When NbTi2Te6 [C2/m] is calculated with TASK, the density of states within about 0.2 eV of the Fermi energy is 0.533 states/eV per atom.
We ran DFT (r2SCAN) on ordered Ba0.5Ca0.5SnO3 [Amm2] and found that its electron band mass is 0.22 m₀.
When Li2BeSnSe4 [I-4] is calculated with rev-vdW-DF2, the computed direct band gap is 1.727 eV.
When CuAl2-type In2Cu is calculated with DFT (r2SCAN), the density of states within about 0.4 eV of the Fermi energy is 0.353 states/eV per atom.
We ran PBEsol+DMFT on NiWSe4 [P2/c] (-1.5% axial strain in the [100] direction) and found that its computed band gap is 0.00 eV.
When Mg2ZnCdO4 [P1] (P1 order) is calculated with hybrid DFT (HSE06), the median optical transition energy E_med is 10.66 eV.
We ran DFT (r2SCAN) on Li3CoC4 [Immm] and found that its heat of formation is 0.10 eV atom⁻¹.
When delta-AuSn [P63/mmc] (biaxially strained by -1% in the (0001) plane) is calculated with hybrid DFT (HSE06), the V/N is 22.7 Å³ per atom. Experiment gives unstrained AuSn (P63/mmc) a volume of 22.35 Å³/atom (diffraction).
We ran DFT (r2SCAN) on AuS [P21/c] (remark: doubtful: two programs disagree under PBEsol) and found that its mean nearest-neighbour (NN) spacing is 2.331 Å.
When Rb2AgTlF6 [C2/m] (+2% axial strain in the [100] direction) is calculated with PET-OMAD-S (machine-learned potential), the V/N is 18.0 Å³ per atom.
When Ba2Al2O5 [P4/mmm] (at 20 GPa) is calculated with hybrid DFT (HSE06), the V/N is 11.8 Å³ per atom.
We ran rev-vdW-DF2 on ordered Hf0.6Ti0.4Se1.8Te0.2 [P3m1] (-1.5% axial strain in the [11-20] direction) and found that its V/N is 23.9 Å³ per atom.
We ran MACE-MPA-0 (machine-learned potential) on ordered Zn0.5Hg0.5Se0.25Te0.75 [Cm] and found that its bulk modulus is 39 GPa.
We ran DFT-PBEsol on V4AuAlB2 [P-6m2] and found that its bulk modulus is 177 GPa.
When CuPo [F-43m] is calculated with r2SCAN+SOC, the heat of formation is 0.20 eV atom⁻¹.
When ordered Ti0.25Zr0.75SSe [P3m1] (+0.5% axial strain in the [1-100] direction) is calculated with HSE06+D3, the mean transverse strain ε_trans is -0.091 %.